First-principles data

Calculations on chalcopyrite ZnSiP2 in I-42d with r²SCAN+rVV10 yield a volume of 18.8 Å³/atom.
With DFT-r2SCAN, we obtain for xenotime yttrium phosphate in I4$_1$/amd a volume of 12.0 Å³/atom. Experimentally, YPO4 (I41/amd) has a volume of 11.94 Å³/atom (diffraction).
Calculations on In32Te31SeS16 in Cm with HSEsol yield a volume of 32.2 Å³/atom.
Calculations on Y5 Zn2 in C2/c with DFT-r2SCAN yield a volume of 28.0 Å³/atom.
With r²SCAN+rVV10, we obtain for AgIn3As2Te2 in C2 a volume of 30.8 Å³/atom.
With DFT-r2SCAN, we obtain for Mn12 P7 Sm2 in P$\bar{6}$ a volume of 14.4 Å³/atom.
Calculations on Ge2 Ni1 Rh1 in P2$_1$/m with DFT-r2SCAN yield a volume of 14.4 Å³/atom.
Calculations on Bi1 Ho1 Se3 in Pnma with r²SCAN+rVV10 yield a volume of 26.0 Å³/atom.
Calculations on Fe2Co5Si in R-3m with revTPSS yield a volume of 10.7 Å³/atom.
Calculations on Cd3 O1 Ti3 in Fd$\bar{3}$m with DFT-r2SCAN yield a volume of 16.2 Å³/atom.
Calculations on In1 Mg1 Y3 in Cmcm with DFT-r2SCAN yield a volume of 28.2 Å³/atom.
With DFT-r2SCAN, we obtain for SmMn6Sn6 in P6/mmm a volume of 20.1 Å³/atom.
Calculations on niocalite (Ca$_7$NbSi$_4$O$_{17}$F) with DFT-r2SCAN yield a volume of 13.1 Å³/atom. Experimentally, Ca7NbSi4O17F (Pc) has a volume of 13.07 Å³/atom (diffraction).
With DFT-r2SCAN, we obtain for As1 Co2 Te2 in P6$_3$/mmc a volume of 20.5 Å³/atom.
With DFT-r2SCAN, we obtain for Au1 Bi2 Ni1 in P$\bar{3}$m1 a volume of 22.5 Å³/atom.
Calculations on In1 O5 V2 in Cmcm with r²SCAN+U yield a volume of 12.1 Å³/atom.